ZrPd2O6 [No. 162], under uniaxial strain of +0.5% in the [1-100] direction by SevenNet-l3i5 (machine-learned potential) -> V/N 11.9 A^3/atom
Zr3N2 [No. 166], under uniaxial strain of -2.4% in the [1-100] direction by HSEsol -> V/N 13.9 A^3/atom
cadmium diarsenide [No. 98], biaxial ε∥ = -3%, (110) plane by PBEsol -> V/N 23.7 A^3/atom
rubidium iodate [No. 160] by LDA -> V/N 16.5 A^3/atom [measured: RbIO3 (Pm-3m): volume 18.47 Å³/atom (diffraction)]
Cs2Li3At5 [No. 12], biaxial ε∥ = +2.4%, (100) plane by PET-MAD-S 1.6 (machine-learned potential) (remark: doubtful: it relaxed to a cell whose proportions differ from the given one's by over 8%) -> V/N 45.4 A^3/atom
In2GaP3 [I-4m2], -1.5% biaxial strain in the (001) plane by r²SCAN -> V/N 23.4 A^3/atom
CdAl4Sb4S [R3m] by HISS -> V/N 28.3 A^3/atom
TiMo6Ga [No. 38] by PBEsol -> V/N 15.2 A^3/atom